DFT results

hcp Cd; r2SCAN; density of states within about 0.2 eV of the Fermi level: 0.213 states/eV per atom; mean Fermi velocity: 13.87 10⁵ m/s
Cr3Si-type PtV3, +3% isotropic strain within the (110) plane; PBE; density of states within about 0.2 eV of the Fermi level: 1.420 states/eV per atom; mean in-plane stress, positive in tension: 9.921 GPa
CuAlNBr [R3m]; vdW-DF-cx; density of states within about 0.2 eV of the Fermi level: 0.393 states/eV per atom; mean Fermi velocity: 3.218 10⁵ m/s
ScNbPS2 [R3m], -1.5% biaxial strain in the (0001) plane; PBE; density of states within about 0.2 eV of the Fermi level: 0.415 states/eV per atom
MnO2 [Fm-3m, No. 225]; r2SCAN; density of states within about 0.2 eV of the Fermi level: 0.299 states/eV per atom; mean Fermi velocity: 3.458 10⁵ m/s; spin polarisation near the Fermi level: 100 %; largest spin moment on one atom: 3.425 μB [observed: MnO2 (rutile, P42/mnm): ordered moment = 2.34 μB (for Mn, neutron scattering)]
CoFe [Cmme]; LAK; density of states within about 0.2 eV of the Fermi level: 0.587 states/eV per atom; mean Fermi velocity: 4.424 10⁵ m/s; spin polarisation near the Fermi level: -58.64 %; largest spin moment on one atom: 2.827 μB [observed: CoFe (Pm-3m): ordered moment = 2.8 μB (for Fe, ordered alloy, approximate, neutron diffraction and magnetization)]
MoVC2 [R-3m, No. 166]; PBEsol; density of states within about 0.2 eV of the Fermi level: 0.554 states/eV per atom; mean Fermi velocity: 5.177 10⁵ m/s
Al2Ni [Immm]; r2SCAN; density of states within about 0.2 eV of the Fermi level: 0.259 states/eV per atom; mean Fermi velocity: 7.745 10⁵ m/s